PET-OMAD-S (machine-learned potential) predicts that IrP$_2$ (P2$_1$/c, No. 14) has a volume of 15.1 Å3/atom.
DFT-PBEsol gives Zr$_2$Ni$_2$In (Cmmm, No. 65) a volume of 17.2 Å3/atom.
DFT-r2SCAN predicts that ordered In$_{0.75}$Al$_{0.25}$Sb (Amm2, No. 38) has a volume of 33.7 Å3/atom.
SevenNet-0 (machine-learned potential) predicts that La$_3$Co$_3$Sb (P6$_3$/m, No. 176) has a volume of 25.1 Å3/atom.
DFT-HSE06 gives Mg$_6$STe$_5$ (C2/m, No. 12) a volume of 24.5 Å3/atom.
DFT-r2SCAN predicts that Ca$_3$NiAl$_3$Si$_2$ (P$\bar{6}$2m, No. 189) has a volume of 19.5 Å3/atom.
DFT-HSE06 gives In$_4$AlP$_2$Sb$_3$ (Cm, No. 8) a volume of 29.7 Å3/atom.
DFT-PBEsol predicts that AgTeCl$_6$ (Fm$\bar{3}$m, No. 225) has a volume of 31.6 Å3/atom.
Experiment gives ScNiSn (Pnma) a volume of 18.03 Å³/atom (diffraction). DFT-PBEsol predicts that ScNiSn (P-62m) has a volume of 17.2 Å3/atom.
r2SCAN+D3(BJ) gives NpI3 (Cmcm) a volume of 37.9 Å3/atom.
DFT-PBEsol gives Ti$_2$Au$_2$AlGa$_3$ (Fmmm, No. 69) a volume of 15.7 Å3/atom.
DFT-r2SCAN predicts that HfRuGa (P$\bar{6}$2m, No. 189) has a volume of 16.0 Å3/atom.